Simulation summary

We ran PBEsol on MgYAu2Cd2 in P-3m1 (+1.5% biaxial strain in the (0001) plane) (remark: without LO-TO splitting) and found that its top zone-centre optical mode is 246 cm^-1.

When CdZn3Se3Te in Pmm2 (-1.2% uniaxial strain along [010]) is calculated with HSE06 (remark: without LO-TO splitting), the top zone-centre optical mode is 224 cm^-1.

We ran PET-OMAD-S (machine-learned potential) on Al2 Ca1 S4 in I422 (remark: without LO-TO splitting) and found that its top zone-centre optical mode is 501 cm^-1.

When Hg3 S1 Te3 Zn1 in R3m is calculated with PBEsol (remark: without LO-TO splitting), the top zone-centre optical mode is 247 cm^-1.

We ran PBEsol on Pd1 Si2 Zr1 in R-3m (remark: without LO-TO splitting) and found that its top zone-centre optical mode is 329 cm^-1.

When zinc-blende GaSb is calculated with PBEsol (remark: without LO-TO splitting), the top zone-centre optical mode is 219 cm^-1. In the lab, it shows a highest zone-centre phonon of 226 cm⁻¹ (by Raman scattering, on a bulk sample).

We ran MACE-MPA-0 (machine-learned potential) on IrIn2 in C2/m (+3% biaxial strain in the (001) plane) (remark: without LO-TO splitting) and found that its top zone-centre optical mode is 154 cm^-1.

We ran r²SCAN on Fe1 Nb1 V2 in P4/mmm (remark: doubtful; without LO-TO splitting) and found that its top zone-centre optical mode is 274 cm^-1.

When Ga1 H1 K1 in R-3m is calculated with MACE-MPA-0 (machine-learned potential) (remark: without LO-TO splitting), the top zone-centre optical mode is 1246 cm^-1.

When AuAg4 in Immm is calculated with PBEsol (remark: without LO-TO splitting), the top zone-centre optical mode is 166 cm^-1.

When ZrSe in P4/nmm is calculated with GFN1-xTB (tight binding) (remark: doubtful: it relaxed to a cell whose proportions differ from the given one's by over 8%; without LO-TO splitting), the top zone-centre optical mode is 139 cm^-1.

We ran PET-OMat-S (machine-learned potential) on Ca2 Pd1 Se1 in R-3m (remark: without LO-TO splitting) and found that its top zone-centre optical mode is 229 cm^-1.

We ran PBEsol on L12 Pt3Ag (remark: without LO-TO splitting) and found that its top zone-centre optical mode is 205 cm^-1.

We ran PBEsol on Cu2 Zn1 Zr1 in Fm-3m (remark: without LO-TO splitting) and found that its top zone-centre optical mode is 224 cm^-1.

We ran HSE06 on MgTiO3 in Pnma (on the lattice of MgSiO3) (remark: without LO-TO splitting) and found that its top zone-centre optical mode is 987 cm^-1. In experiments on unstrained MgTiO3 (R-3), the highest zone-centre phonon is 714 cm⁻¹ (powder, 293 K, Raman spectroscopy).

When Ag1 Ti1 in Pmma (-2.4% (010) biaxial strain) is calculated with PBEsol (remark: without LO-TO splitting), the top zone-centre optical mode is 228 cm^-1.

We ran r²SCAN on Cl6 Rb2 S1 in Fm-3m (+1% [111] uniaxial strain, lateral dimensions fixed) (remark: without LO-TO splitting) and found that its top zone-centre optical mode is 342 cm^-1.

We ran SG4 on Na2Li2BaP2 in R-3m (remark: without LO-TO splitting) and found that its top zone-centre optical mode is 360 cm^-1.

We ran HSE06 on ZnPtAs in F-43m (on the lattice of MgPtAs) (remark: without LO-TO splitting) and found that its top zone-centre optical mode is 144 cm^-1.

When Ba2 Cd1 In2 O6 in C2/m is calculated with r2SCAN+D3(BJ)-ATM (remark: without LO-TO splitting), the top zone-centre optical mode is 668 cm^-1.

When Rb2CdF6 in Fm-3m is calculated with vdW-DF-cx (remark: without LO-TO splitting), the top zone-centre optical mode is 430 cm^-1.

We ran HSE06 on Cu4 Ni1 Ta1 in F-43m (in the unit cell of TaPtCu4) (remark: without LO-TO splitting) and found that its top zone-centre optical mode is 375 cm^-1.

When HgAlSeI in P3m1 is calculated with r²SCAN (remark: without LO-TO splitting), the top zone-centre optical mode is 437 cm^-1.

We ran PBEsol on Ag1 Ba1 H6 Ir1 in F-43m (in the unit cell of NaBaIrH6) (remark: without LO-TO splitting) and found that its top zone-centre optical mode is 1991 cm^-1.